Computed values

## Ba2 O6 Sn1 Ti1 (Pmm2, #25), +1% biaxial strain in the (010) plane
PBEsol results
volume: 13.6 Å³/atom

## Ga1 In2 P3 (Imm2, #44), +1.6% uniaxial strain along [010]
PBEsol results
lattice constant a: 4.042 Å
lattice constant b: 12.34 Å
lattice constant c: 5.696 Å
density: 4.585 g/cm³
mean distance to the nearest neighbour: 2.426 Å
shortest distance from In to its first shell of neighbours: 2.530 Å

## Fe1 Mn1 O6 P2, atomically thin sheet
r2SCAN results
work function: 5.89 eV

## tantalum monosulfide (P63/mmc, #194)
SevenNet-0 (machine-learned potential) results
formation energy: -0.73 eV/atom

## Ge1 Nb2 Si7 Ti6 (Pmmm, #47), at 2 GPa
PBEsol results
density of states within about 0.4 eV of the Fermi level: 0.591 states/eV per atom

## Mo1 N2 Ti1 (P-6m2, #187), -3% biaxial strain in the (10-10) plane, other dimensions held
PBE results
theoretical band gap: 0.00 eV

## As4 Li4 Ni1 Pd1 (C2/m, #12), -1% biaxial strain in the (001) plane
PBEsol results
density of states within about 0.2 eV of the Fermi level: 0.196 states/eV per atom
energy relative to the unstrained cell: 1.423 meV/atom
mean in-plane stress, positive in tension: -1.224 GPa

## Ga1 N2 Y1 (Pmc21, #26)
PBEsol results
remark: doubtful
mean electronic relative permittivity: 6.867
long-wavelength refractive index (mean over directions): 2.621

## Ca1 Cu1 O4 Pb1 (I4mm, #107)
SevenNet-l3i5 (machine-learned potential) results
volume: 12.7 Å³/atom

## 6H-SiC (P63mc)
GLLB-SC results
remark: doubtful: the k-points may have missed a band edge, or a crossing of bands
electron effective mass: 0.60 m_e
experiment: electron mass = 0.69 m_e (6H)

## InGaAlAs3 (Imm2)
optB88-vdW results
hole mass (harmonic mean over directions): 0.063 m_e

## Nb1 O4 Ti1 (I-4m2, #119)
r2SCAN results
density of states within about 0.2 eV of the Fermi level: 0.435 states/eV per atom
spin polarisation near the Fermi level: 79.76 %
largest spin moment on one atom: 0.513 μB

## Pd (Fm-3m)
PBE results
remark: doubtful
density: 11.53 g/cm³
experiment: density = 12.02 g/cm³ (wrought metal)

## Co1 Fe1 Ni1 (P3m1, #156), +3.6% shear strain between [0001] and [1-100]
PBEsol results
magnetic moment: 1.61 μB/atom
experiment: unstrained Fe0.3333Co0.3333Ni0.3333 (alloy, Fm-3m): saturation moment per atom = 1.7 μB (5 K, SQUID magnetometry)

## In2Al2NAs3 (Pm), +2.4% uniaxial strain along [100], other dimensions held
LDA results
mean distance to the nearest neighbour: 2.266 Å
shortest distance from As to its first shell of neighbours: 2.429 Å
longest distance from As to its first shell of neighbours: 2.660 Å

## ordered CdS0.75Te0.25 (R-3m, #166)
LDA results
remark: doubtful: it includes the strain energy of another functional's geometry
formation energy: -0.47 eV/atom